formula & space group & case & theory & remark & result & measured \\
\hline
Ca2Th4P5(0001) surface & P-3m1, No. 164 & - & PET-MAD, on structures that it relaxed and DFT didn't & on (0001), with the saddle 0.63 eV below the gas & E_a(H2O(g) dissociative adsorption, MLIP//MLIP) 0.00 eV & - \\
praseodymium oxysulfide & P63/mmc, No. 194 & - & r2SCAN+rVV10 & - & volume 19.2 Å^3/atom & - \\
Ag2HgGeSe3S(11-1) surface & Cm, No. 8 & - & r2SCAN+rVV10 & perhaps lowered by a distortion & γ_surf 0.41 J m⁻² & - \\
LiNiPO4 & Cmcm & - & r2SCAN+U & - & volume 9.6 Å^3/atom & LiNiPO4 (Pnma): volume = 9.81 Å³/atom (diffraction) \\
LiHf4S7 & R3m, No. 160 & - & r2SCAN+rVV10 & - & ρ 6.63 g/cm³; energy above the lowest-energy combination of other phases 67 meV/atom; cohesive energy of the solid 5.87 eV/atom; DOS at the Fermi level 0.22 per eV per atom & - \\
In6WO12 & R-3 & temperature: 300 & Boltzmann equation in the hybrid HSE06 & - & average κ_L at 300 K (HSE06, BTE) 3.07 W/(m·K); lowest principal lattice thermal conductivity (LTC) at 300 K from an HSE06 phonon BTE calculation 2.88 W/(m·K); κ_ph anisotropy ratio (max/min, 300 K, HSE06-BTE) 1.20; mode-averaged relative phonon linewidth ⟨Γ/ω⟩ (HSE06 + BTE, 300 K) 4.66 %; HSE06 BTE fraction of phonon thermal conductivity arising from intermode tunneling at 300 K 23.53 % & - \\
Cu7Be6 & P4/m & (120) surface & DFT (r2SCAN) & - & γ_surf 2.06 J m⁻² & - \\
BaZn2N2 & I41/amd, No. 141 & temperature: 600, bands: hse06, carriers: holes, doping: 19 & r2SCAN's bands fitted to HSE06's (with spin-orbit coupling) & - & HSE06 band gap of the underlying bands, including spin–orbit coupling 1.82 eV & - \\
Mn4Ni3As4(221) surface & P-43m, No. 215 & - & DFT (r2SCAN) & - & γ_surf 1.34 J m⁻² & - \\
TbIn3F6 & R3 & - & DFT (r2SCAN) & - & ρ 5.02 g/cm³; energy above the lowest-energy combination of other phases 174 meV/atom & - \\
ZnSb2 & P21/c, No. 14 & - & r2SCAN+rVV10 & - & ρ 5.61 g/cm³; energy above the lowest-energy combination of other phases -19 meV/atom; cohesive energy of the solid 2.48 eV/atom & - \\
In3Se4 & Fd-3m & spin-orbit: if heavy & anisotropic Eliashberg theory in r2SCAN & - & superconducting transition temperature from anisotropic Eliashberg theory in r2SCAN, including any correction for spin-orbit coupling 5.0 K & - \\
LiBe2AlS4 & I-4 & - & DFT (r2SCAN) & - & formation energy from the elements -1.30 eV/atom & - \\
zinc metasilicate ilmenite & - & - & hybrid DFT (HSE06) & - & theoretical E_g 5.96 eV & - \\
MoO(OH) & Pmn21, No. 31 & temperature: 300, mass of: H, mass: 16.0 & Boltzmann equation in r2SCAN+U, with H's mass set to 16 & without scattering by spins & r2SCAN+U Boltzmann-transport lattice thermal conductivity κ_lat at 300 K, averaged over x, y and z, with the mass of one element artificially changed 26.65 W/(m·K); largest eigenvalue of the κ_l tensor at 300 K (Peierls–Boltzmann equation, r2SCAN+U, mass of one species rescaled) 28.46 W/(m·K); minimum over directions of the lattice thermal conductivity κ_l at 300 K from r2SCAN+U Boltzmann transport with mass substitution on one element 25.11 W/(m·K); lattice thermal conductivity anisotropy ratio κ_max/κ_min at 300 K (BTE, r2SCAN+U, one element's mass changed) 1.13; mean lattice thermal conductivity κ_l at 300 K with all elements monoisotopic and one assigned a different mass (Boltzmann transport, r2SCAN with a Hubbard U) 27.84 W/(m·K); a-axis lattice thermal conductivity at 300 K (BTE, r2SCAN+U, atomic mass of one element modified) 26.37 W/(m·K) & - \\
Ti2GaN & P63/mmc & - & DFT-PBEsol & - & compression modulus 172 GPa & bulk modulus = 189 GPa (hexagonal, fit to compression data up to about 50 GPa) \\